PBE gives ScSb$_3$Se$_3$Te$_3$ in Cm, No. 8 a shortest distance from Sb to its first shell of neighbours of 2.724 Å and a longest distance from Sb to its first shell of neighbours of 3.947 Å.
PBE+U predicts that SVO$_4$F in Pnma, No. 62 has a volume of 12.9 Å³/atom.
PBEsol predicts that KScHf$_2$O$_6$ (potassium scandium hafnium oxide) in Amm2, No. 38 (at 5 GPa) has a volume of 13.1 Å³/atom.
PBEsol predicts that MoNiP$_2$ (molybdenum nickel phosphide) in P$\bar{3}$m1, No. 164 has a volume of 13.1 Å³/atom.
LDA predicts that Mo$_3$CrN$_4$ (molybdenum chromium nitride) in C2/m, No. 12 (at 15 GPa) has a net magnetic moment of 0.00 μB/atom.
GFN1-xTB (tight binding) gives an ultrathin sheet of molybdenum disulfide (MoS$_2$) a mean electron effective mass of 0.53 m_e.
PBE gives In$_2$AlPAs$_2$ in Imm2, No. 44 a lowest optical phonon at the zone centre (negative if imaginary) of 50.96 cm⁻¹.
PBEsol gives MgScGaSnN$_4$ in Pm, No. 6 (+3.6% biaxial strain in the (100) plane, other dimensions held) (remark: without LO-TO splitting) a highest zone-center phonon frequency of 635 cm-1.
MACE-MPA-0 (machine-learned potential) predicts that Ca2OsGaO6 in Fm-3m (remark: not the ground state; without LO-TO splitting) has a highest zone-center phonon frequency of 837 cm-1.
PBE0 gives Sr4IBr7 in Cm a theoretical band gap of 5.83 eV.
PBE+D3(BJ) predicts that Bi2Te3 in R-3m (+0.75% biaxial strain in the (0001) plane) has an energy relative to the unstrained cell of 0.621 meV/atom and a mean in-plane stress, positive in tension of 0.437 GPa.
PBEsol predicts that Al2TaNbO8 in Cm (+2.4% biaxial strain in the (001) plane) (remark: doubtful) has a hole mass (harmonic mean over directions) of 3.365 m_e.
PET-OMat-S (machine-learned potential) predicts that SnSi5C6 in P3m1 has an elastic constant C44 of 135.2 GPa.
PBEsol gives an ultrathin sheet of SnPtTe$_4$ (tin platinum telluride) (+1.2% biaxial strain in its plane) a work function of 4.82 eV.
PET-OMat-S (machine-learned potential) predicts that In$_2$ScAl$_2$N$_5$ (indium scandium aluminum nitride) in R3m, No. 160 (remark: without LO-TO splitting) has a highest zone-center phonon frequency of 770 cm-1.
r2SCAN+SOC predicts that PtSiCSn in P3m1, No. 156 (at 6 GPa) has a density of states within about 0.2 eV of the Fermi level of 0.284 states/eV per atom.
PBEsol predicts that Hf4CN3 in Pm-3m (+0.5% biaxial strain in the (001) plane) has a volume of 11.8 Å³/atom.
rev-vdW-DF2 gives the La-Ga compound LaGa$_2$ in P6/mmm, No. 191 a volume of 23.9 Å³/atom. In experiments on it, the volume is 23.72 Å³/atom (293 K, diffraction).
SevenNet-0 (machine-learned potential) gives TlBiTe2 in R-3m an elastic constant C44 of 17.21 GPa, a Poisson's ratio (Hill average) of 0.296, a longitudinal speed of sound in a polycrystal of 2.352 km/s, a transverse speed of sound in a polycrystal of 1.265 km/s and an elastic Debye temperature of 127.0 K.
PBE predicts that cubic cesium lead bromide in Pm$\bar{3}$m, No. 221 has a lattice constant a of 6.006 Å, a density of 4.445 g/cm³, a mean distance to the nearest neighbour of 3.252 Å, a shortest distance from Pb to its first shell of neighbours of 3.003 Å and a longest distance from Pb to its first shell of neighbours of 3.003 Å. When it is measured, a = 5.87 Å (diffraction). When CsPbBr3 (orthorhombic, Pnma) is measured, the density is 4.86 g/cm³.
PBE gives the Ni-Sn compound Ni$_3$Sn$_4$ in C2/m, No. 12 (+1.6% biaxial strain in the (010) plane) a theoretical band gap of 0.00 eV. Experiment gives unstrained Ni3Sn4 (C2/m) a band gap of 0 eV (metallic, no gap).
EAM (force field) predicts that Co3Pt3Fe2 in R3m has an elastic constant C44 of 54.15 GPa.
PBE predicts that Cd$_3$Zn$_2$O$_5$ (cadmium zinc oxide) in R$\bar{3}$m, No. 166 (+2% uniaxial strain along [0001]) has a volume of 12.2 Å³/atom.
PBE+U predicts that Eu$_3$Al$_2$Ge$_4$O$_{14}$ in P321, No. 150 has a lattice constant a of 8.378 Å and a lattice constant c of 4.999 Å.
PW91 predicts that KLiO (potassium lithium oxide) in F$\bar{4}$3m, No. 216 has a formation energy of -1.11 eV/atom.
PBEsol gives Sn$_2$GeSiO$_8$ in C2/m, No. 12 a theoretical band gap of 1.60 eV.
PBE gives In2PSb in R3m (+2.4% uniaxial strain along [1-100], other dimensions held) a density of states within about 0.2 eV of the Fermi level of 0.062 states/eV per atom, an energy relative to the unstrained cell of 4.155 meV/atom and a uniaxial stress, positive in tension of 1.754 GPa.
r2SCAN predicts that VMoN$_2$ (vanadium molybdenum nitride) in P$\bar{3}$m1, No. 164 (remark: doubtful: the cell's symmetry or starting geometry may have kept it from a lower structure) has a volume of 9.3 Å³/atom.
MACE-MPA-0 (machine-learned potential) gives the Ta-Ru-Co compound Ta$_2$RuCo in P4/mmm, No. 123 (remark: not the ground state) a formation energy of -0.22 eV/atom.
SCAN gives L12 Fe$_3$Ge a net magnetic moment of 1.93 μB/atom. When Fe3Ge (Pm-3m) is measured, the net moment is 1.65 μB/atom (by magnetisation measurements).
MEAM (force field) gives the Pt-Cu compound PtCu$_2$ in C2/m, No. 12 (+2% biaxial strain in the (001) plane) a volume of 13.2 Å³/atom.
PET-OMat-S (machine-learned potential) predicts that Na$_3$Ag$_2$Cl$_5$ (sodium silver chloride) in C2/m, No. 12 (+0.75% uniaxial strain along [001]) has a volume of 22.7 Å³/atom.